First-principles data

[r²SCAN+rVV10] lead cadmium selenide (PbCd₅Se₆) (C2/m) (remark: doubtful: the gap is so narrow that the bands may be inverted): conduction-band effective mass = 0.22 mₑ
[vdW-DF-cx] Ca2SnS4 (Pbam): ΔHf = -1.57 eV/atom
[HSE] Ba4Zn2BiAsSb2 (Pm): ΔHf = -0.95 eV/atom
[GGA-PBEsol] Na3WO3F3 (R3), +1.2% uniaxial strain along [0001] (remark: without LO-TO splitting): highest Γ-point phonon frequency = 913 1/cm
[PET-OMAD-S (machine-learned potential)] TiZr₂Pt intermetallic (Ama2): ΔHf = -0.59 eV/atom
[HSE] CsK2ScP2O8 (P-3m1): calculated minimum vertical band gap = 6.308 eV
[DFT-LDA] PbIrF6 (R-3): magnetic moment = 0.13 Bohr magnetons per atom
[GGA-PBEsol] ScNiAl intermetallic (P6₃/mmc): ρ × λ (directional average) = 11.76 10⁻¹⁶ Ω m², (ρλ)_ab = 15.15 10⁻¹⁶ Ω m², ρλ along the c-axis = 8.115 10⁻¹⁶ Ω m², Voigt-Reuss-Hill Poisson ratio ν_VRH = 0.304, longitudinal acoustic velocity (polycrystalline average) = 6.101 km s⁻¹, polycrystalline transverse sound velocity = 3.237 km s⁻¹
[GGA-PBEsol] Ni₂CuAl intermetallic (Fmmm): cell volume per atom = 11.2 Å3/atom
[DFT-LDA] magnesium mercury zinc sulfide (MgHgZn₂S₄) (R3m): calculated energy band gap = 0.80 eV
[r²SCAN] ordered Ta₀.₅Nb₀.₅ (P2₁/m): cell volume per atom = 18.0 Å3/atom
[r²SCAN] LaNaNbO₆Sc (R3): ρ = 4.858 g/cm^3, average nearest-neighbor distance = 2.073 Å, cell parameter a = 5.501 Å, lattice parameter c = 15.48 Å, average bond length from La to its 6 closest atoms = 2.437 Å, average bond length from Sc to its 6 closest atoms = 2.127 Å
[SOGGA11] TiCr₅Ga₂ intermetallic (P4̄m2): ΔHf = -0.08 eV/atom
[GGA-PBEsol] Ge₂O₈TiZr (Imm2), constrained to the Hf₂ZrTiO₈ lattice: calculated energy band gap = 1.03 eV
[GGA-PBEsol] Zr3GeO8 (Pmmm): polycrystalline transverse sound velocity = 4.162 km s⁻¹, Debye temperature from elastic constants = 604.9 K
[PET-OMAD-S (machine-learned potential)] ordered Ga₀.₄Al₀.₆N (I4/mmm), under 2 GPa pressure: mean κ_lat (T = 300 K) = 23.29 W/(m·K), phonon thermal conductivity perpendicular to the c-axis at 300 K = 25.36 W/(m·K), mean κ_lat of the monoisotopic crystal at T = 300 K = 23.41 W/(m·K)
[rev-vdW-DF2] CLa₂SnSr (P4/mmm): density of states within about 0.4 eV of the Fermi energy = 0.386 states/eV per atom
[MS1] TiNb₂ intermetallic (Cmmm): cell volume per atom = 17.6 Å3/atom
[MS0] strontium magnesium aluminum germanide (SrMgAl₂Ge₂) (P3̄m1) (remark: doubtful: it includes the strain energy of another functional's geometry): ΔHf = -0.28 eV/atom
[HSE] RhPt₅ intermetallic (C2/m), [100] axis strained uniaxially by +2.4%: calculated energy band gap = 0.00 eV
[HSE] Cs2Li4AsSb (Pmm2): ΔHf = -0.66 eV/atom
[GGA-PBEsol] CoCuSn₂ intermetallic (P3̄m1): ρ(300 K) = 11.2 uOhm cm
[GGA-PBEsol] CaMgSe2 (C2/m): polycrystalline transverse sound velocity = 1.927 km s⁻¹, Debye temperature from elastic constants = 214.4 K
[r²SCAN] magnesium aluminate spinel (Fd3̄m), (111) biaxial strain, ε = -0.8%: cell volume per atom = 9.3 Å3/atom; vs lab value: unstrained MgAl2O4 (Fd-3m): volume = 9.42 Å³/atom (diffraction)